Simulation summary

When Nb2O5 (orthorhombic, Pbam) is measured, the band gap is 3.5 eV. Within HSE, N-Nb2O5 (space group C2/m) is found to have a calculated least direct gap of 3.48 eV.
PdBaP2O7 (space group Pnma, orthorhombic) was studied in HSE, where its calculated least direct gap equals 2.73 eV and its calculated band gap with spin-orbit coupling equals 2.74 eV.
Within HSE, SnZnCu2Te2Se2 (space group Fmm2, orthorhombic) is found to have a calculated least direct gap of 0.37 eV and a calculated band gap with spin-orbit coupling of 0.17 eV.
TlAsSe2 (space group P21/c) was studied in HSE, where its calculated least direct gap equals 1.62 eV and its calculated band gap with spin-orbit coupling equals 1.56 eV.
Within HSE, InTaO3 (space group C2/m) is found to have a calculated least direct gap of 2.49 eV.
Measurements on TaCuO3 (R-3c) find a band gap of 2.23 eV (powder, diffuse reflectance). Within HSE, TaCuO3 (space group Cmcm, orthorhombic) is found to have a calculated least direct gap of 2.02 eV, a density of 8.75 g/cm³ and an energy above competing phases of 116 meV/atom.
PtCuSbS2 (space group P3m1, trigonal) was studied in HSE06+D3, where its calculated least direct gap equals 1.29 eV, its calculated band gap with spin-orbit coupling equals 0.39 eV, its density equals 7.63 g/cm³ and its energy above competing phases equals 101 meV/atom.
Experimentally, Bi2Te3 (R-3m) has a smallest direct gap of 0.18 eV and a band gap of 0.13 eV (298 K). Within HSE, tellurobismuthite (Bi2Te3) is found to have a calculated least direct gap of 0.85 eV and a calculated band gap with spin-orbit coupling of 0.09 eV.
LiNiAsO4 (space group Imma) was studied in HSE, where its calculated least direct gap equals 4.70 eV, its density equals 5.04 g/cm³ and its energy above competing phases equals 12 meV/atom.
Er2Te4O11 (space group C2/c, monoclinic) was studied in HSE (remark: 4f levels left out), where its calculated least direct gap equals 4.71 eV and its calculated band gap with spin-orbit coupling equals 4.59 eV.
β′-LiZr2P3O12 was studied in HSE, where its calculated least direct gap equals 6.36 eV.
CdGeAsP (space group I212121, orthorhombic) was studied in HSE, where its calculated least direct gap equals 1.13 eV.
yavapaiite-type BaGeP2O8 was studied in HSE, where its calculated least direct gap equals 6.75 eV.
Zn2Si2AsP3 (space group C2, monoclinic) was studied in HSE, where its calculated least direct gap equals 1.91 eV, its calculated band gap with spin-orbit coupling equals 1.90 eV, its density equals 3.74 g/cm³ and its energy above competing phases equals 4 meV/atom.
As measured, HfSe2 (P-3m1) has a smallest direct gap of 2.02 eV (1T, reflectivity). Within HSE, 1T-HfSe2 (space group P-3m1) is found to have a calculated least direct gap of 2.26 eV.
GeVO(PO4) (space group P-1) was studied in HSE, where its calculated least direct gap equals 3.03 eV, its density equals 3.84 g/cm³ and its energy above competing phases equals 35 meV/atom.
Experimentally, Cu2O(SeO3) (cubic chiral, P213) has a band gap of 2.5 eV (single crystal, 15 K, spectroscopic ellipsometry). Cu2O(SeO3) (space group P21/c) was studied in r²SCAN, where its calculated least direct gap equals 1.24 eV.
Experimentally, CdGeAs2 (I-42d) has a band gap of 0.53 eV (chalcopyrite, 298 K) and a band gap of 0.53 eV. Within HSE, chalcopyrite CdGeAs2 is found to have a calculated least direct gap of 0.44 eV and a calculated band gap with spin-orbit coupling of 0.38 eV.
Ga4Ba5Se10 (space group Cmme, orthorhombic) was studied in HSE, where its calculated least direct gap equals 1.54 eV and its calculated band gap with spin-orbit coupling equals 1.48 eV.
Measurements on YRuO3 (Pnma) find a band gap of 0.07 eV (temperature dependence of resistivity). Within r2SCANh, YRuO3 (space group Pnma) is found to have a calculated least direct gap of 1.41 eV, a density of 6.94 g/cm³ and an energy above competing phases of 56 meV/atom.
Within HSE06+D3, InAsO3 (space group Pnma, orthorhombic) is found to have a calculated least direct gap of 3.57 eV, a calculated band gap with spin-orbit coupling of 3.42 eV, a density of 6.50 g/cm³ and an energy above competing phases of 30 meV/atom.
Bi4BaO9 (space group P2/c, monoclinic) was studied in HSE, where its calculated least direct gap equals 1.96 eV and its calculated band gap with spin-orbit coupling equals 1.89 eV.
Within HSE, HeBa3In2O6 (space group I4/mmm, tetragonal) is found to have a calculated least direct gap of 4.05 eV and a calculated band gap with spin-orbit coupling of 3.30 eV.
cubic RuO4 was studied in HSE, where its calculated least direct gap equals 3.56 eV.
Sc3MoN4 (space group P2/c) was studied in r2SCANh, where its calculated least direct gap equals 1.45 eV, its density equals 5.46 g/cm³ and its energy above competing phases equals -15 meV/atom.
Within HSE, TmSm3O6 (space group Ia-3, cubic) (remark: 4f levels left out) is found to have a calculated least direct gap of 5.09 eV and a calculated band gap with spin-orbit coupling of 5.04 eV.
Within HSE, TiNbSbO6 (space group Pna21) is found to have a calculated least direct gap of 3.29 eV.
Within HSE, NbSe2Cl2 (space group P-1) is found to have a calculated least direct gap of 1.92 eV.
Bi2TeS5 (space group Cmcm) was studied in HSE, where its calculated least direct gap equals 0.78 eV and its calculated band gap with spin-orbit coupling equals 0.61 eV.
Within HSE, Sm2Se2S (space group Pnma, orthorhombic) (remark: 4f levels left out) is found to have a calculated least direct gap of 1.07 eV and a calculated band gap with spin-orbit coupling of 1.02 eV.
Within HSE, α-Na2CO3 is found to have a calculated least direct gap of 5.13 eV.
ZrF4 (space group I4/mmm, tetragonal) was studied in r2SCAN+rVV10, where its calculated least direct gap equals 5.39 eV.